DFT results

HISS run on Mo2W5 intermetallic (space group No. 166) finished: calculated band gap = 0.00 eV
HISS+SOC run on Rb5TlC2O6F2 (space group No. 6) finished: calculated band gap = 5.83 eV
GGA-PBEsol run on Mg3Cd2ZnSe6 (space group P-4m2) finished: calculated band gap = 1.50 eV
HSE06 hybrid DFT run on hafnium germanide Hf3Ge (space group No. 221) finished: calculated band gap = 0.00 eV [measured: Hf3Ge (P42/n): band gap = 0 eV (metallic, no gap)]
HSE06+D3 run on hafnium tungsten oxide HfW2O8 (space group No. 164), -0.8% biaxial strain in the (0001) plane finished: calculated band gap = 5.24 eV
vdW-DF-cx run on La2Co3Ge (space group R-3m), on the lattice of La2Rh3Ge finished: calculated band gap = 0.00 eV
PBEsol0+SOC run on ordered Na2ZrSe1.5S1.5 (space group No. 8) finished: calculated band gap = 2.44 eV
PBEsol+DMFT run on Fe2Co (space group Fd-3m), on the lattice of Fe2Pd finished: calculated band gap = 0.00 eV